DFT results

We ran r²SCAN on YbPt2Si (Cmcm) (no spin) and found that its atomic volume is 17 Å³ per atom. Experimentally, YbPt2Si (Pnma) has a volume of 16.80 Å³/atom (298 K, diffraction).

When BaAlSiH (P3m1) is calculated with r2SCANh, the atomic volume is 21 Å³ per atom.

We ran r2SCAN+rVV10 on RbS₂Tm (R3̄m) and found that its atomic volume is 26 Å³ per atom. In the lab, it shows a volume of 26.64 Å³/atom (293 K, diffraction).

We ran r²SCAN on EuIrGaSn (Amm2) and found that its atomic volume is 22 Å³ per atom.

When Fr₂Se₂ (P6̄2m) is calculated with r2SCAN+rVV10, the atomic volume is 45 Å³ per atom.

We ran HSEsol on Cs2AgIBr2 (Pnma) and found that its atomic volume is 40 Å³ per atom.

We ran GGA-PBE on tin(IV) selenide (SnSe₂) (I4/mcm) and found that its atomic volume is 26 Å³ per atom. As measured, SnSe2 (P-3m1) has a volume of 25.64 Å³/atom (diffraction).

When Co₂Cs₂O₅ (P321) is calculated with r2SCAN+U, the atomic volume is 24 Å³ per atom.

When Bi₂IKO₃ (P6mm) is calculated with r2SCAN+rVV10, the atomic volume is 31 Å³ per atom.

We ran r²SCAN on K₃SbTe₄ (I4̄3m) and found that its atomic volume is 39 Å³ per atom.

We ran r2SCAN+rVV10 on Ta₃Tc (Fm3̄m) and found that its atomic volume is 17 Å³ per atom.

When Rb2Co2O5 (C2/m) is calculated with r2SCAN+rVV10, the atomic volume is 15 Å³ per atom.